| compound | space group | system | functional | remark | computed band gap [eV] | observed |
|---|---|---|---|---|---|---|
| Cu2 Ge3 Sr3 | Cmcm | (001) surface, 7.9 Å film | DFT (r2SCAN) | - | 0.00 | - |
| LaIrGe | - | (001) film, about 10 Å thick (on the ordered crystal's own axes) | hybrid DFT (HSE06) | - | 0.00 | - |
| Al2 Ca2 Ga1 | C2/m | (010) surface, 4.5 Å film | HSE03 | - | 0.00 | - |
| Ge6 Nb1 Ti2 | C222 | (001) surface, 6.7 Å film | r²SCAN+D3(BJ) | - | 0.00 | - |
| Ca4 Mg1 Te5 | R-3m | - | HSEsol | - | 2.26 | - |
| Nb1 Pd5 Si1 | Cmmm | - | HSE12 | - | 0.00 | - |
| Cd2 Pb4 S3 Se3 | C2/m | (010) surface, 18.5 Å film | DFT (LDA) | - | 0.37 | - |
| Ag3 Rb1 Se2 | P-3m1 | - | vdW-DF | doubtful: it relaxed to a cell whose proportions differ from the given one's by over 8% | 1.74 | - |
| AgIn | P6/mmm | (10-10) surface, 13.1 Å film | DFT (r2SCAN) | - | 0.00 | - |
| Al1 Ga3 P4 S12 Se4 | P1 | - | MVS | - | 2.67 | - |
| Cs2RbMnO4 | Imm2 | (100) surface, 12.5 Å film | HISS | - | 3.77 | - |
| Ir1 Sn2 | - | (311)-cut slab, about 8 Å thick, with Ga for the outermost Sn | HISS | - | 0.00 | - |
| Pb6 S1 Te5 | P-3m1 | (10-10) surface, 11.7 Å film | hybrid DFT (HSE06) | - | 0.88 | - |
| ordered NaBr<sub>0.5</sub>Cl<sub>0.5</sub> | P4/mmm | - | GW (G0W0@PBE) | - | 7.30 | - |
| MnPt2Cu6 | C2/m | (001) surface, 11.1 Å film | DFT (r2SCAN) | not the ground state | 0.00 | - |
| Mg3Zn3S5Se | P1 | - | DFT (r2SCAN) | - | 3.23 | - |
| Mn1 Sb2 Zr5 | I4/mcm | (101) surface, 12.2 Å film | DFT (r2SCAN) | - | 0.00 | - |
| Co2 Hf1 P2 | P-3m1 | (11-20) surface, 12.7 Å film | hybrid DFT (HSE06) | - | 0.00 | - |
| MnAgZn | P4/nmm | (100) surface, 6.9 Å film | PBEsol+DMFT | - | 0.00 | - |
| Al1 Pt1 Y4 Zn2 | R-3m | (11-20) surface, 9.9 Å film | DFT (r2SCAN) | - | 0.00 | - |
| Rh4 Sr3 Zn2 | - | (001)-cut slab, about 8 Å thick (on the ordered crystal's own axes), with Pd for the outermost Rh | DFT (PBEsol) | - | 0.00 | - |
| AgInTe2 | Pna21 | (010) surface, 9.1 Å film | hybrid DFT (HSE06) | - | 1.93 | bulk AgInTe2 (I-42d): band gap = 0.96 eV |
| HfTe2 | R-3m | sheet, 2 layers | HSE12 | doubtful | 0.25 | - |
| Cd1 Mg1 S1 Se1 | Pmc2<sub>1</sub> | (010) surface, 7.2 Å film | HISS | - | 3.36 | - |
| Bi3 Ni1 | Pnma | - | DFT (r2SCAN) | - | 0.00 | band gap = 0 eV (a metal, no gap) |
| Ni1 O2 Pt1 | - | (11-20)-cut slab, about 7 Å thick (on the ordered crystal's own axes) | DFT (PBEsol) | not the ground state | 0.00 | - |
| Pt2 Si2 Zn1 | C2/m | (110) surface, 12.4 Å film | N12 | - | 0.00 | - |
| Co1 Cu5 Ni2 | R3m | (11-20) surface, 5.0 Å film | DFT (PBEsol) | - | 0.00 | - |
| LaHfRh2 | P4/mmm | (110) surface, 4.6 Å film | DFT (PBEsol) | - | 0.00 | - |
| Cs2AuH5 | I4mm | (100) surface, 6.2 Å film | TASK | doubtful | 2.96 | - |
| Al1 Sb1 | Cm | (010) surface, 6.4 Å film | hybrid DFT (HSE06) | - | 0.00 | bulk Al1 Sb1 (zincblende, F-43m): band gap = 1.6 eV (0 K) |
| Ir1 Pd2 Sn4 | R-3m | (11-20) surface, 10.5 Å film | rev-vdW-DF2 | - | 0.00 | - |